PBE0 run on T′-Nd2CuO4 finished: low-frequency dielectric constant = 16 [measured: static permittivity 19.3 (single crystal, in the basal plane, 300 K, infrared reflectance)]
vdW-DF-cx run on phenakite (Be2SiO4) finished: ΔHf = -2.9 eV per atom [measured: formation enthalpy -2144.3 kJ/mol (298 K)]
revPBE+D3 run on half-Heusler ZrCoSb finished: elastic constant C33 = 304 GPa, elastic constant C44 = 76.9 GPa, elastic constant C66 = 76.9 GPa
revTPSS run on rhombohedral K3B6O10Cl (space group R3m) finished: cell length a = 10.126 angstrom, cell parameter along the c axis = 9.003 angstrom [measured: a = 10.062, c = 8.836 Å (293 K, diffraction)]
r2SCANh run on C15 ScIr2 (space group Fd-3m) finished: ΔHf = -0.8 eV per atom [measured: formation enthalpy -198.9 kJ/mol, or -0.6872 eV/atom (powder, direct synthesis calorimetry)]
HSE06+D3 run on cubic HoIr (space group Pm-3m) (remark: 4f moments left out) finished: m_spin(Ir) = 0.26 μB
rev-vdW-DF2 run on tetragonal CuFeS2 (space group I-42d) finished: computed band gap Eg = 0.0 eV [measured: band gap 0.53 eV (chalcopyrite, 298 K)]
HSE06+D3 run on γ′-Fe4N (space group Pm-3m) finished: ΔHf = -0.1 eV per atom [measured: formation enthalpy -10.7 kJ/mol (298 K)]
r²SCAN run on wurtzite ZnS finished: mean atomic volume = 20 Å³ per atom [measured: volume 19.81 Å³/atom (diffraction)]
vdW-DF3-opt2 run on hcp Dy (space group P63/mmc) finished: mean atomic volume = 30 Å³ per atom [measured: volume 31.52 Å³/atom (diffraction)]
B3LYP run on cubic PbF2 (space group Fm-3m) finished: K0 = 68 GPa [measured: bulk modulus 63 GPa (cubic, 296 K, adiabatic)]
BEEF-vdW, Reuss's bound, as under hydrostatic pressure run on monoclinic AgAuTe4 (space group P2/c) finished: K0 = 25 GPa [measured: bulk modulus 41.1 GPa (low-pressure monoclinic P2/c, single crystal, 300 K, high-pressure XRD)]
BEEF-vdW run on GdSi (space group Pnma) finished: cell length a = 8.044 angstrom, b-axis lattice constant = 3.869 angstrom, cell parameter along the c axis = 5.774 angstrom [measured: a = 7.973, b = 3.858, c = 5.753 Å (diffraction, on the paper's own axes)]
PBE0 run on double perovskite La2MgTiO6 finished: low-frequency dielectric constant = 30 [measured: static permittivity 27 (polycrystal, microwave parallel-plate resonator)]
BEEF-vdW run on AlOCl (space group Pmmn) finished: ΔHf = -2.4 eV per atom [measured: formation enthalpy -794.8 kJ/mol, or -2.746 eV/atom (powder, 298 K, solution calorimetry)]
r²SCAN run on Cr2AlC MAX phase finished: m_spin(Cr) = 1.32 μB, m_spin(C) = 0.09 μB
r2SCAN+D3 run on tetragonal LuNi2B2C (space group I4/mmm) finished: mean atomic volume = 10 Å³ per atom
PBEsol run on alpha-Sr3(PO4)2 (space group R-3m) finished: aggregate shear modulus = 47.2 GPa, orientation-averaged Young's modulus = 121 GPa, polycrystalline Poisson's ratio ν = 0.286, elastic constant C11 = 153 GPa, elastic constant C12 = 64.5 GPa, elastic constant C13 = 55.2 GPa
r2SCAN+D3 run on zinc-blende GaN (remark: without LO-TO splitting) finished: highest optical phonon frequency at Γ = 553 cm^-1 [measured: highest zone-centre phonon 552 cm⁻¹]
PBE+D3 run on Mo3Sb7 (space group Im-3m) finished: cell length a = 9.536 angstrom [measured: a = 9.569 Å (cubic Ir3Ge7-type, 300 K, powder X-ray diffraction)]
BEEF-vdW run on cubic NdB6 (space group Pm-3m) finished: K0 = 175 GPa [measured: bulk modulus 205 GPa (200 K, from elastic constants)]
r2SCAN+D4 run on 1T-TiSe2 (space group P-3m1) finished: elastic constant C33 = 34.1 GPa, elastic constant C44 = 11.4 GPa, elastic constant C66 = 45.4 GPa [measured: C33 39 GPa, C44 14.3 GPa, C66 39 GPa (trigonal, single crystal, inelastic neutron scattering)]
RPBE run on C54-TiSi2 finished: K0 = 136 GPa [measured: bulk modulus 148.9 GPa (single crystal, Hill average of Nakamura's measured elastic constants)]
B3LYP run on rhombohedral PtTe (space group R-3m) finished: cell length a = 4.037 angstrom, cell parameter along the c axis = 21.455 angstrom [measured: a = 3.961, c = 19.815 Å (ZrCl-type rhombohedral, 200 K, hexagonal setting, single crystal x-ray diffraction)]
r²SCAN run on calcite (CaCO3) finished: cohesive energy = 6.06 eV per atom [measured: cohesive energy 2850 kJ/mol, or 5.908 eV per atom (standard enthalpy of atomization)]
r2SCAN+D4 run on orthorhombic Cs2HgSn3S8 (space group P212121) finished: cell length a = 7.724 angstrom, b-axis lattice constant = 12.414 angstrom, cell parameter along the c axis = 18.023 angstrom [measured: a = 7.667, b = 12.341, c = 17.901 Å (293 K, diffraction, on the paper's own axes)]
RPA run on Cr5B3 (space group I4/mcm), on the r2SCAN structure finished: ΔHf = -0.4 eV per atom [measured: formation enthalpy -248.9 kJ/mol (tetragonal, 298 K)]
LC-ωPBE run on zircon-type NdVO4, geometry optimized with r2SCAN (remark: 4f levels left out) finished: computed band gap Eg = 10.0 eV [measured: optical gap 3.72 eV (at room temperature, by reflectance and optical absorption, on a single crystal)]
optB86b-vdW run on orthorhombic ZrSi2 (space group Cmcm) finished: ΔHf = -0.7 eV per atom [measured: formation enthalpy -159.4 kJ/mol (orthorhombic, 298 K)]
BLYP run on orthorhombic Ga2Sn2S5 (space group Pna21) finished: ΔHf = -0.6 eV per atom
LDA run on sinoite (Si2ON2) finished: ΔHf = -2.0 eV per atom [measured: formation enthalpy -887.5 kJ/mol (sinoite, 298.15 K)]
PBE0 run on AlB2-type ScB2 (space group P6/mmm) finished: K0 = 202 GPa [measured: bulk modulus 196 GPa (powder, high-pressure X-ray diffraction)]